{"formula": "SrCrO4", "sg": "I41/a", "xc": "r²SCAN", "net magnetic moment μ [μ_B/atom]": 0.00}
{"formula": "ordered In0.25Ga0.75BO3", "sg": "P2_1/c", "xc": "r2SCAN+rVV10", "conduction-band density of states effective mass [mₑ]": 0.55, "DOS effective mass m_d* for holes [mₑ]": 7.62, "minimum CB to CB+1 separation ΔE_min around the CBM [eV]": 1.64, "smallest principal value of the conduction-band effective mass tensor [mₑ]": 0.43, "maximum directional electron effective mass [mₑ]": 0.94, "absolute CBM offset between spin channels [eV]": 0.00}
{"formula": "Ba-Sr-Sn compound BaSrSn", "sg": "Pnma", "case": "(011) facet", "xc": "PBEsol", "E_surf [J/m²]": 0.57}
{"formula": "tin sulfide (SnS2)", "sg": "P-3c1", "xc": "r2SCAN+rVV10", "atomic volume [A^3/atom]": 24.4}
{"formula": "cesium cadmium sulfide (Cs2Cd3S4)", "sg": "Pnma", "case": "v_{Cd}× center", "xc": "r2SCAN+rVV10", "change in total cell magnetization due to one vacancy [μB]": 0.00}
{"formula": "FeAsO3(SO4)", "sg": "P-3", "xc": "r2SCAN+U+rVV10", "density [g/cm3]": 4.09, "E_hull (compound itself excluded from the hull) [meV per atom]": 41}
{"formula": "GeLi2PbS4", "sg": "I-42m", "xc": "HSE06", "calculated minimum direct energy gap [eV]": 3.09, "calculated E_g (with SOC) [eV]": 2.14, "measured": "band gap = 2.41 eV"}
{"formula": "thallium neodymium selenide (TlNdSe2)", "sg": "R-3m", "xc": "HSE06", "remark": "4f levels left out", "calculated minimum direct energy gap [eV]": 2.48, "calculated E_g (with SOC) [eV]": 1.74}
{"formula": "YBi3O9", "sg": "P-31m", "xc": "HSE06", "calculated E_g (with SOC) [eV]": 1.62}
{"formula": "P2Si2W", "sg": "P6_3/mmc", "xc": "r²SCAN", "density [g/cm3]": 5.59, "E_hull (compound itself excluded from the hull) [meV per atom]": 156, "cohesive energy [eV atom⁻¹]": 4.97}
{"formula": "Al3C2MgN", "sg": "P6_3/mmc", "xc": "r2SCAN+rVV10", "net magnetic moment μ [μ_B/atom]": 0.00}
{"formula": "Hf2KN5OSr2Ti", "sg": "P4/nmm", "xc": "HSE06", "calculated minimum direct energy gap [eV]": 1.95}
{"formula": "lithium gallium nitride (Li3Ga2N3)", "sg": "P3m1", "xc": "the study of doping limits (r2SCAN, against HSE06's band edges)", "p-type pinning energy relative to the VBM [eV]": 1.82, "n-type dopability limit below the conduction-band minimum (CBM) [eV]": 0.26, "lower of the two doping limits, each measured into the gap from its band edge [eV]": 0.26}
{"formula": "In3RhO6", "sg": "Ia-3", "xc": "r²SCAN", "net magnetic moment μ [μ_B/atom]": 0.00}
{"formula": "lutetium bismuth oxide (LuBiO4)", "sg": "I4_1/amd", "xc": "r2SCAN+rVV10", "atomic volume [A^3/atom]": 14.8}
{"formula": "Be2CGeN4", "sg": "I-4", "xc": "r²SCAN", "calculated energy band gap [eV]": 3.98}